crystal, symmetry, case, experiment, functional, remark, result
rhombohedral BaTiO3, -, uniaxially strained by -1% along [0001], -, PET-OMat-S (machine-learned potential), -, energy relative to the unstrained structure 0.845 meV atom⁻¹; uniaxial stress σ (positive in tension) -2.005 GPa
In2PI, #187, under 1 GPa pressure, -, LDA, -, V/N 33.1 Å3/atom
MgS2, #166, -, -, B3LYP, -, calculated Eg 2.46 eV
Cu2MgSi2O6, #148, -, -, PBE, -, formation enthalpy -1.78 eV per atom
TaSiC2, #6, +1% equibiaxial strain in (001), -, MACE-MPA-0 (machine-learned potential), -, V/N 12.4 Å3/atom
anti-Ruddlesden-Popper Sr4P2O, I4/mmm, -, -, r2SCAN, without LO-TO splitting, ω_max(Γ) 385 cm^-1
Sb, #221, under 2 GPa pressure, -, r2SCAN, doubtful, electronic DOS in a window of about ±0.2 eV centered on the Fermi energy 0.439 states/eV per atom
ordered In0.75Ga0.25N, #156, +3.6% equibiaxial strain in (10-10), -, PBE, -, c 11.79 Å; crystallographic density Dx 6.218 g/cm3; ⟨dNN⟩ 2.119 Å; minimum first-shell coordination distance d_min of N 1.994 Å; longest N–neighbour distance in the first coordination sphere 2.260 Å; out-of-plane strain normal to (10-10) -2.721 %
Li6CdCl8, Fm-3m, -, -, RPBE, -, lowest zone-centre optic mode frequency (negative when imaginary) 74.31 cm^-1
Pd2Au2In3Sn, #38, -, -, LAK, doubtful: it includes the strain energy of another functional's geometry, formation enthalpy -0.19 eV per atom
PbZn2PSb, #99, under 1 GPa pressure, -, LDA, -, electronic DOS in a window of about ±0.2 eV centered on the Fermi energy 0.386 states/eV per atom
CoAuSn8, C222, -, -, r2SCAN, -, V/N 23.7 Å3/atom
Pb2TiNbO6, #123, -, -, PBE, -, lattice parameter along the a axis 4.030 Å; c 8.057 Å; crystallographic density Dx 8.262 g/cm3; ⟨dNN⟩ 2.157 Å
MgSnPbBr6, #149, -, -, PBEsol, -, V/N 31.1 Å3/atom
PtPb4, #68, -, PtPb4 (P4/nbm): volume 26.55 Å³/atom (diffraction), PBEsol, -, V/N 26.8 Å3/atom
TlReS4, #141, -, -, PBE, -, crystallographic density Dx 4.557 g/cm3; ⟨dNN⟩ 2.357 Å; lattice parameter along the a axis 6.688 Å; c 16.91 Å; average nearest-neighbor distance at the 12-coordinate Tl site 3.727 Å
cubic HfO2, Fm-3m, at 6 GPa, "HfO2 (Fm-3m) at ambient pressure: static permittivity 22 (single crystal, 298 K, stabilized with 15% yttria)", PBE, doubtful, static εr 35.3
cubic Ti2C, -, -1% equibiaxial strain in (001), -, GFN1-xTB (tight binding), -, V/N 12.6 Å3/atom
Zn2SSe, P3m1, at 1.5 GPa, -, HSE06, -, calculated Eg 2.82 eV
NbSSe, -, "2D form, biaxially strained in plane by +0.5%", -, PBE, -, ⟨dNN⟩ 2.529 Å; height difference Δz between the highest and lowest atoms 3.222 Å; minimum first-shell coordination distance d_min of Nb 2.480 Å; longest Nb–neighbour distance in the first coordination sphere 2.627 Å
Cs4GaVAs4, I222, "-3.6% biaxial strain in the (010) plane, other dimensions held", -, LDA, -, net magnetic moment μ 0.00 μB/atom
Hf2Ge2PI, #99, using the Hf2Si2PI cell parameters, -, PBEsol, doubtful, electronic DOS in a window of about ±0.2 eV centered on the Fermi energy 0.186 states/eV per atom
Mn2IrCo, C2/m, at 2.5 GPa, -, PBEsol, not the ground state, net magnetic moment μ 0.21 μB/atom
ThSi, #194, -, ThSi (Pnma): volume 24.08 Å³/atom (diffraction), LDA, -, V/N 32.1 Å3/atom